Na2Ga2S3Se (P3m1), at 3 GPa by rVV10 (remark: without LO-TO splitting) => highest Γ-point phonon frequency 340 cm^-1
ScTi2N3 (P-3m1) by PBEsol (remark: doubtful: two programs disagree under PBEsol) => formation energy per atom -1.99 eV atom⁻¹
Hf2SnSSe5 (Cm) by rVV10 => calculated band gap 0.00 eV
InAl2GaTeSe3 (Cm) by r²SCAN+D3(BJ) => avg. distance from Ga to its 4 NNs 2.543 Å, avg. distance from Al to its 4 NNs 2.494 Å
GdYIr3Ga (R3m), at 4 GPa by r2SCAN => lowest zone-center optical phonon frequency (negative if imaginary) 57.20 cm^-1
MoSnTe4 (Pmmn, No. 59) by r²SCAN+rVV10 => mass density 6.920 g/cm3, average nearest-neighbor distance 2.779 Å, cell length a 3.704 Å, cell length b 13.11 Å, cell parameter along the c axis 7.165 Å, ⟨d_NN⟩ (Sn site, 6-fold coordination) 3.034 Å
Cu2ScGaSe4 (I-42m) by r2SCAN => directionally averaged hole effective mass (harmonic mean) 0.913 m_0
NbPt3 (P4/mmm) by LDA => cell volume per atom 15.1 Å^3/atom [expt.: NbPt3 (P21/m): volume = 15.35 Å³/atom (diffraction)]
Al6Pt4NbTa (I4/mmm, No. 139) by r2SCAN => formation energy per atom -0.78 eV atom⁻¹
AlInCu2O4 (P2/m, No. 10) by PBEsol (remark: doubtful) => static relative permittivity 9.7
CdRbAsBr3Cl3 (P1, No. 1), lattice parameters set to RbCdSbBr3Cl3 values by rev-vdW-DF2 => calculated minimum vertical band gap 3.235 eV
Sn7Ge3PbSi (P3m1, No. 156), under 1.5 GPa by r2SCAN (remark: without LO-TO splitting) => highest Γ-point phonon frequency 319 cm^-1